We ran PBEsol on NbTaV2C4 (C2/m) and found that its volume is 9.9 Å³ per atom. When MgSnSi2O6 (R3) (R3 order with 100% unlike pairs) is calculated with r²SCAN+rVV10, the volume is 12.8 Å³ per atom. We ran PBEsol on KHgH3 (Pm-3m) and found that its volume is 13.2 Å³ per atom. We ran GFN1-xTB (tight binding) on Bi2 Te3 (C2/m) and found that its volume is 27.6 Å³ per atom. Measurements on Bi2 Te3 (R-3m) find a volume of 33.95 Å³/atom (diffraction). When AuPTe (Cm) (+2.4% uniaxial strain along [010]) is calculated with PET-OMat-S (machine-learned potential) (remark: doubtful: it relaxed to a cell whose proportions differ from the given one's by over 8%), the volume is 24.6 Å³ per atom. We ran OFR2 on Pt6 Sn1 Ta1 (P4/mmm) (biaxially strained by -3% in the (001) plane) and found that its volume is 15.5 Å³ per atom. We ran r²SCAN+D4 on C6H10N2O4 (Ibam) and found that its volume is 7.8 Å³ per atom. When it is measured, the volume is 8.17 Å³/atom (293 K, diffraction). When Ag2 S4 Sb1 Sc1 (P2/m) is calculated with PET-MAD-S 1.6+D3(BJ) (machine-learned potential), the volume is 20.0 Å³ per atom. When Fe5Co6In (Immm) (-1.6% biaxial strain in the (001) plane) is calculated with PBEsol, the volume is 11.4 Å³ per atom. We ran r2SCAN on Cd3 S3 Te1 Zn1 (P3m1) (uniaxial strain ∥ [11-20]: -1%) and found that its volume is 26.1 Å³ per atom. When CaGd2NiO5 (Immm) is calculated with PBEsol, the volume is 12.9 Å³ per atom. We ran WC on α′-FeCo and found that its volume is 11.2 Å³ per atom. When FeCo (Pm-3m) is measured, the volume is 11.66 Å³/atom (diffraction). When Mo1 Ni1 Ru2 (P4/mmm) is calculated with r2SCAN, the volume is 13.3 Å³ per atom. We ran SevenNet-0 (machine-learned potential) on F6 Na1 U1 (R-3) and found that its volume is 16.6 Å³ per atom. When orthorhombic CsPbBr3 (Pnma) is calculated with MACE-MPA-0 (machine-learned potential), the volume is 40.8 Å³ per atom. When it is measured, the volume is 39.66 Å³/atom (293 K, diffraction). When Mo1 Re1 Se8 W2 (Imm2) (biaxially strained by +3% in the (010) plane) is calculated with rev-vdW-DF2, the volume is 21.3 Å³ per atom. When F6 W1 Y1 (Fm-3m) is calculated with mBEEF, the volume is 18.7 Å³ per atom. When Co1 Zr4 (Ibam) is calculated with r2SCAN, the volume is 20.6 Å³ per atom. When CsNa2NbO4 (I-42m) is calculated with HSE06, the volume is 18.2 Å³ per atom. When GePbC (I41md) is calculated with LDA, the volume is 19.8 Å³ per atom. We ran r2SCAN on CsCl-type NiHf and found that its volume is 15.8 Å³ per atom. When KBe4As3 (P4/mmm) is calculated with LDA, the volume is 16.4 Å³ per atom. We ran r2SCAN on CaCuO2 (Cmmm) and found that its volume is 11.7 Å³ per atom. When Cu1 Hf6 Mo1 (Pmmm) is calculated with HSE06, the volume is 20.2 Å³ per atom.